Within r²SCAN, PtRh in R-3m is found to have a near-Fermi-level density of states (DOS, window half-width ≈ 0.2 eV) of 1.652 states/eV per atom and an average Fermi velocity of 4.327 10⁵ m/s. Pt6Al2B in Fm-3m (on the lattice of Rh6Al2B) was studied in r²SCAN, where its near-Fermi-level density of states (DOS, window half-width ≈ 0.2 eV) equals 0.397 states/eV per atom. trigonal Cu3AuInSn in P3m1, No. 156 was studied in PBEsol, where its near-Fermi-level density of states (DOS, window half-width ≈ 0.2 eV) equals 0.333 states/eV per atom, its orientationally averaged unscreened plasma frequency equals 6.888 eV, its unscreened plasma energy in the basal plane equals 7.141 eV, its Drude plasma energy ħω_p along the c axis equals 6.352 eV, its (ρλ)_avg over directions equals 10.27 10⁻¹⁶ Ω m² and its product of resistivity and electron mean free path in the ab plane equals 9.559 10⁻¹⁶ Ω m². Within HSE06, Ta2Ti3Ge in R-3m is found to have a near-Fermi-level density of states (DOS, window half-width ≈ 0.2 eV) of 0.989 states/eV per atom. tetragonal NiAu3 in P4/mmm, No. 123 was studied in PBEsol, where its near-Fermi-level density of states (DOS, window half-width ≈ 0.2 eV) equals 0.560 states/eV per atom and its average Fermi velocity equals 5.281 10⁵ m/s. tetragonal ScPt5Al2 in I4/mmm, No. 139 was studied in LDA+U+SOC, where its near-Fermi-level density of states (DOS, window half-width ≈ 0.2 eV) equals 0.213 states/eV per atom. GaAl3PN3 in Pm was studied in LDA, where its near-Fermi-level density of states (DOS, window half-width ≈ 0.2 eV) equals 0.064 states/eV per atom. Mg5Zr3 in I4/mmm was studied in HISS, where its near-Fermi-level density of states (DOS, window half-width ≈ 0.2 eV) equals 0.745 states/eV per atom. Within r²SCAN, rock-salt ZrN in Fm-3m (+1.6% biaxial strain in the (110) plane) is found to have a near-Fermi-level density of states (DOS, window half-width ≈ 0.2 eV) of 0.328 states/eV per atom, an average Fermi velocity of 10.18 10⁵ m/s, an orientationally averaged unscreened plasma frequency of 8.651 eV, a (ρλ)_avg over directions of 6.991 10⁻¹⁶ Ω m², an energy relative to the unstrained structure of 9.136 meV per atom and a ⟨σ∥⟩ (tension positive) of 7.471 GPa. When ZrN (Fm-3m) is measured, the plasma energy is 7.66 eV (film, 295 K, Drude-Lorentz fit to published optical spectra). monoclinic InGa2AlP4 in C2/m, No. 12 was studied in LDA, where its near-Fermi-level density of states (DOS, window half-width ≈ 0.2 eV) equals 0.332 states/eV per atom. Within HSE06, monoclinic Ru2TiMoSi4 in Pm, No. 6 is found to have a near-Fermi-level density of states (DOS, window half-width ≈ 0.2 eV) of 0.206 states/eV per atom. Within r²SCAN, rhombohedral Ta2NbMo3 in R-3m, No. 166 (lattice fixed to that of Hf2NbMo3) is found to have a near-Fermi-level density of states (DOS, window half-width ≈ 0.2 eV) of 0.640 states/eV per atom, an orientationally averaged unscreened plasma frequency of 4.399 eV, an unscreened plasma energy in the basal plane of 4.516 eV, a Drude plasma energy ħω_p along the c axis of 4.154 eV, a (ρλ)_avg over directions of 12.86 10⁻¹⁶ Ω m² and a product of resistivity and electron mean free path in the ab plane of 12.55 10⁻¹⁶ Ω m². monoclinic ZrWS4 in P2/m, No. 10 was studied in r2SCAN+D3(BJ), where its near-Fermi-level density of states (DOS, window half-width ≈ 0.2 eV) equals 0.526 states/eV per atom. Within HSE06, orthorhombic ReRh2 in Immm, No. 71 is found to have a near-Fermi-level density of states (DOS, window half-width ≈ 0.2 eV) of 0.557 states/eV per atom, an average Fermi velocity of 6.660 10⁵ m/s, a shear modulus (VRH average) of 200.5 GPa, a Young's modulus (Voigt–Reuss–Hill average) of 504.9 GPa, a ν (Hill average) of 0.259 and a longitudinal wave speed cL in a polycrystal of 6.237 km s⁻¹. Within optB88-vdW, tetragonal Pt3ZnGa2 in P4/mmm, No. 123 is found to have a near-Fermi-level density of states (DOS, window half-width ≈ 0.2 eV) of 0.293 states/eV per atom. NbCu in P4/mmm was studied in r²SCAN, where its near-Fermi-level density of states (DOS, window half-width ≈ 0.2 eV) equals 0.795 states/eV per atom, its average Fermi velocity equals 5.610 10⁵ m/s, its shear modulus (VRH average) equals 54.50 GPa, its Young's modulus (Voigt–Reuss–Hill average) equals 148.0 GPa, its elastic constant C11 equals 242.1 GPa and its elastic constant C12 equals 142.6 GPa.